Crystal, Symmetry, Case, Functional, Remark, Average volume per atom [Å^3/atom], measured
V2H, C2/m, +1.5% biaxial strain in the (001) plane, PBE, -, 10, -
cubic antiperovskite Cu3PdN, -, -, r2SCAN, -, 11, -
Mo3NiC3, "Cmcm, #63", -, PBE, -, 10, -
Pt, Fm-3m, -, LAK, -, 16, volume 15.08 Å³/atom (diffraction)
A15 Ti3Au, -, -1% isotropic strain within the (001) plane, r2SCAN, -, 16, unstrained Ti3Au (Pm-3n): volume 16.54 Å³/atom (diffraction)
ZrMo3S8, P-6m2, -, GFN1-xTB (tight binding), doubtful: it relaxed to a cell whose proportions differ from the given one's by over 8%, 19, -
InN, -, +1.5% isotropic strain within the (0001) plane, TPSS, -, 16, unstrained InN (P63mc): volume 15.39 Å³/atom (diffraction)
CdZn2O3, "Cm, #8", -, PBEsol, -, 13, -